Computed values

| Formula | Symmetry | Case | Method | Remark | Result | experiment |
|---|---|---|---|---|---|---|
| magnesium cadmium telluride MgCdTe$_{2}$ | #123 | under uniaxial strain of -0.5% in the [001] direction | PET-OMAD-S (machine-learned potential) | without LO-TO splitting | highest optical phonon frequency at Γ 171 1/cm | - |
| TiCo2Hg | Fm-3m | - | PBEsol | doubtful | electronic density of states near the Fermi level (within about 0.2 eV) 0.411 states/eV per atom | - |
| Eu-Ga-Al compound EuGa$_{3}$Al | #107 | under uniaxial strain of +2.4% in the [001] direction | PBE | - | unit cell dimension a 4.400 Å; cell parameter along the c axis 10.90 Å; volumetric mass density 6.108 g/cm^3; average nearest-neighbor distance 2.729 Å; minimum first-shell coordination distance d$_{min}$ of Al 2.532 Å; distance from Al to its farthest first-shell neighbor 2.627 Å | - |
| scandium gallium nitride ScGaN$_{2}$ | #123 | (100) plane strained biaxially by +1%, remaining dimensions unchanged | PBE | - | strain energy E$_{s}$ 3.039 meV atom⁻¹; average in-plane normal stress (+ tensile, − compressive) 4.588 GPa | - |
| tungsten mononitride | #186 | - | PBE | - | volume 11.9 Å³ per atom | WN (P-6m2): volume = 10.23 Å³/atom (diffraction) |
| copper | - | - | PBEsol | - | volume 11.4 Å³ per atom | volume = 11.81 Å³/atom (diffraction) |
| BePb$_{2}$S$_{2}$Se | #156 | - | PET-OMAD-S (machine-learned potential) | without LO-TO splitting | highest optical phonon frequency at Γ 438 1/cm | - |
| zirconium orthogermanate | #65 | - | r2SCAN | - | m$_{h}$* (harmonic average over directions) 1.695 m0 | - |
| Li2BiPO6 | R3 | - | MACE-MPA-0 (machine-learned potential) | - | K$_{0}$ 61 GPa | - |
| magnesium zinc oxide Mg$_{5}$ZnO$_{6}$ | #65 | at 5 GPa | SevenNet-0 (machine-learned potential) | - | volume 9.4 Å³ per atom | - |
| Bi | Im-3m | - | PBEsol | - | volume 30.2 Å³ per atom | Bi (R-3m): volume = 34.99 Å³/atom (4 K, diffraction) |
| ZrNbO4 | C2/m | - | r2SCAN | - | volume 13.4 Å³ per atom | - |